formula, symmetry, system, lab value, theory, remark, result
MgScPt, "P21/m, No. 11", -, -, PBEsol, -, volume 18.3 Å³/atom
CoNiTe2O2, "P4mm, No. 99", ε_biax = -2.4% in the (001) plane, -, PBEsol, doubtful, energy relative to the unstrained cell 13.20 meV/atom
Cd3Hg3Se2Te4, Cm, -, -, Stillinger-Weber (force field), -, volume 31.7 Å³/atom
HfRuIrSi2, "I-4m2, No. 119", -, -, r2SCAN, -, density of states within about 0.2 eV of the Fermi level 0.348 states/eV per atom; shear modulus (Hill average) 101.3 GPa; Young's modulus (Hill average) 263.6 GPa; elastic constant C11 348.1 GPa; elastic constant C12 167.3 GPa; elastic constant C13 142.5 GPa
LaTeF, "C2/m, No. 12", -, -, CAM-B3LYP+SOC, -, theoretical band gap 3.97 eV
CaMnS2O8, "C2/m, No. 12", -, -, LAK, -, net moment 0.42 μB/atom
K4BaSnSe2Te2, "Pm, No. 6", -, -, mBEEF, -, mean electron mass 0.85 m_e
ordered PbZnSe1.5Te0.5, "C2, No. 5", -, -, HSE06, -, theoretical band gap 1.43 eV
PdPtF6, "R-3, No. 148", uniaxially strained by -1% along [0001], -, r2SCAN+SOC, -, density of states within about 0.2 eV of the Fermi level 1.102 states/eV per atom
LiAgB2Se4, "I-4, No. 82", same cell size and shape as LiAgB2S4, -, MACE-MPA-0 (machine-learned potential), without LO-TO splitting, top optical phonon 683 cm-1
Sr2ScO3H, "I4mm, No. 107", same cell size and shape as Sr2AlO3H, -, r2SCAN, -, theoretical band gap 4.21 eV
NiAs-type MgSe, P63/mmc, -, -, r2SCAN, -, volume 20.5 Å³/atom
Sc2Pd2PBiO2, P4mm, -, -, optB88-vdW, doubtful: it includes the strain energy of another functional's geometry, energy of formation -1.79 eV/atom
Sc4GaAs5, "Imm2, No. 44", -, -, optB88-vdW, -, theoretical smallest direct gap 1.358 eV
CdGa, "P-6m2, No. 187", -, -, TPSS, -, volume 20.5 Å³/atom
Ta7W, "Cmmm, No. 65", -, -, PBEsol, -, bulk modulus 219 GPa
MgCoGe, "P4/nmm, No. 129", ε_biax = +1.5% in the (001) plane, -, r2SCAN+rVV10, -, "density of states within about 0.2 eV of the Fermi level 0.563 states/eV per atom; energy relative to the unstrained cell 4.318 meV/atom; mean in-plane stress, positive in tension 2.850 GPa"
SiC, P42/mnm, -, SiC (R3m): volume = 10.36 Å³/atom (diffraction), B1WC, -, volume 10.7 Å³/atom
LaAuSn, "P63/mmc, No. 194", -, -, MACE-MPA-0 (machine-learned potential), -, energy of formation -0.84 eV/atom
Mg6SeTe5, "R3, No. 146", -, -, r2SCAN+D4+SOC, -, theoretical smallest direct gap 2.721 eV
Ca2AuIn3, Cm, -, -, PET-OMat-S (machine-learned potential), -, energy of formation -0.55 eV/atom
V6RuCo, Pm-3, -, -, HISS, -, volume 12.5 Å³/atom
YPdSi2, R-3m, -, -, r2SCAN, -, theoretical band gap 0.00 eV
SnMoS2Se2, "P-6m2, No. 187", -, -, LDA, -, volume 20.2 Å³/atom
Fe2RuCd3, "P4/mmm, No. 123", -, -, SevenNet-l3i5 (machine-learned potential), doubtful: it relaxed to a cell whose proportions differ from the given one's by over 8%; without LO-TO splitting, top optical phonon 195 cm-1
LaAgInGa2, "C2, No. 5", -, -, PBEsol, -, volume 21.6 Å³/atom
ZrTiSi, I4/mmm, -, -, HSE06, -, volume 17.4 Å³/atom
AlLa, "Pm-3m, No. 221", same cell size and shape as MgLa, -, PBEsol, -, phonon-limited resistivity at 300 K 30.1 μΩ cm
BaLa, "P-3m1, No. 164", -, -, HSE06, without LO-TO splitting, top optical phonon 103 cm-1
NbPtTl, "F-43m, No. 216", -, -, PBE0, -, theoretical band gap 1.77 eV
Sc2Hf2O7, "Fd-3m, No. 227", -, -, PBEsol, -, lowest optical phonon at the zone centre (negative if imaginary) -139.7 cm⁻¹; mean electronic relative permittivity 5.290; long-wavelength refractive index (mean over directions) 2.300; birefringence (extraordinary less ordinary index) 0.000
GeSi2C3, Cm, +2% biaxial strain in the (001) plane, -, PBEsol, -, volume 11.6 Å³/atom